Simulation summary

Within r2SCAN+rVV10, Pt2VS6 (P-1) (remark: without LO-TO splitting) is found to have a highest optical phonon frequency at Γ of 405 cm^-1.
Within r2SCAN+rVV10, WSeS (P-3m1) (remark: without LO-TO splitting) is found to have a highest optical phonon frequency at Γ of 425 cm^-1. When WSeS (Janus 2H-type monolayer, P3m1) is measured, the highest zone-centre phonon is 423 cm⁻¹ (monolayer, 10 K, Raman).
BaMg3(CO3)4 (R32) was studied in r²SCAN (remark: without LO-TO splitting), where its highest optical phonon frequency at Γ equals 1545 cm^-1.
AgMnAs2O7 (C2) was studied in r2SCAN+U (remark: without LO-TO splitting), where its highest optical phonon frequency at Γ equals 876 cm^-1.
NaCaSiO3(OH) (P21) was studied in r²SCAN (remark: without LO-TO splitting), where its highest optical phonon frequency at Γ equals 2546 cm^-1.
Zr5Ge4 (P4_12_12) was studied in r²SCAN (remark: without LO-TO splitting), where its highest optical phonon frequency at Γ equals 278 cm^-1.
GeSbSe (C2/m) was studied in r2SCAN+rVV10 (remark: without LO-TO splitting), where its highest optical phonon frequency at Γ equals 288 cm^-1.
Within r2SCAN+U, In2GaVO6 (R3) (remark: without LO-TO splitting) is found to have a highest optical phonon frequency at Γ of 656 cm^-1.